First-principles data

Compound; Space group; Case; experiment; Method; Remark; Result
Nb2W2Se7Te; Cm; +3% biaxial strain in the (100) plane; -; PBE+D3(BJ); -; "E(ε) − E(0) 21.49 meV per atom; average in-plane stress (tensile positive) 5.385 GPa"
GaAlN2; P3m1; P3m1 order with 12% unlike pairs; -; SevenNet-0 (machine-learned potential); -; ΔE relative to the P3m1 ordered structure (25% unlike pairs) 5.701 meV per atom
WPO5; P4/nmm; -; -; MACE-MPA-0 (machine-learned potential); -; bulk modulus B_0 108 GPa
W2MoN3; Amm2; -; -; GGA-PBEsol; -; volume 10.0 Å3/atom
KYHf2O6; Fm-3m; -; -; GGA-PBE; -; formation energy per atom -2.98 eV atom⁻¹
CdZnSSe; P3m1; -1.5% biaxial strain in the (0001) plane; -; PET-OMat-S (machine-learned potential); -; volume 24.4 Å3/atom
SiAl7; P4/mmm; -; -; BLYP; without LO-TO splitting; highest Γ-point phonon frequency 282 cm-1
PtBi2; P-3m1; -; PtBi2 (Pa-3): volume = 25.08 Å³/atom (diffraction); LAK; -; volume 31.4 Å3/atom
Sb2Se2Te; -; sheet; -; MS2; doubtful; conduction band minimum below the vacuum level 4.70 eV
IrTe2; P-3m1; +2% biaxial strain in the (0001) plane; -; PBE+D3(BJ); -; lowest optical-branch frequency at the BZ center (negative for an imaginary mode) 114.1 cm-1
GaAlNSb; Pmm2; -; -; HSEsol; -; computed band gap 0.00 eV
RbKS3; Cmc21; -3% uniaxial strain along [001]; -; LDA; -; computed minimum direct band gap 1.331 eV
monoclinic LaBO3; -; -1% uniaxial strain along [001]; unstrained LaBO3 (Pnma): refractive index = 1.882 (at 589 nm, greatest principal value); GGA-PBE; -; "lowest optical-branch frequency at the BZ center (negative for an imaginary mode) 63.70 cm-1; average high-frequency dielectric constant 3.699; static refractive index n(0) averaged over directions 1.923"
ScRh6C2Se2; Pm; +3% biaxial strain in the (010) plane; -; GGA-PBEsol; -; computed band gap 0.00 eV
double perovskite Ba2LaIrO6; R-3; -; -; MACE-MPA-0 (machine-learned potential); -; volume 16.2 Å3/atom
MoTaS2Se2; P3m1; -; -; PBE+D3(BJ); -; "mass density 7.179 g/cc; average nearest-neighbor distance ⟨d_NN⟩ 2.477 Å; length of lattice vector a 3.290 Å; length of lattice vector c 12.31 Å; avg. NN distance at the Ta site (6 neighbors) 2.516 Å"
CdBrI; -; sheet, +0.8% biaxial strain in its plane; -; GGA-PBEsol; doubtful; ionization potential (IP) 6.52 eV
Hf3ZrO8; Pmm2; at 2 GPa; -; MACE-MPA-0+D3(BJ) (machine-learned potential); -; lowest optical-branch frequency at the BZ center (negative for an imaginary mode) 79.41 cm-1
PbGeCO; P3m1; -; -; LDA; -; formation energy per atom -0.14 eV atom⁻¹
Pb2AsVO6; P4/mmm; -; -; GGA-PBE; doubtful: it includes the strain energy of another functional's geometry; formation energy per atom -1.37 eV atom⁻¹
zinc-blende CdSe; F-43m; -; band gap = 1.7 eV (sphalerite, 300 K, direct); GW (G0W0@PBE); -; computed minimum direct band gap 1.266 eV
Al5N2P2As; I-4m2; -; -; MACE-MPA-0 (machine-learned potential); doubtful: it relaxed to a cell whose proportions differ from the given one's by over 8%; formation energy per atom -0.70 eV atom⁻¹
TiAl2; Immm; on the lattice of NiAl2; -; LDA; -; "N(E) within ~0.2 eV of E_F 1.258 states/eV per atom; Fermi velocity averaged over the Fermi surface 2.492 10⁵ m/s"
PbZrO3; P4mm; -0.75% biaxial strain in the (001) plane; -; MACE-MPA-0 (machine-learned potential); -; lowest optical-branch frequency at the BZ center (negative for an imaginary mode) -52.69 cm-1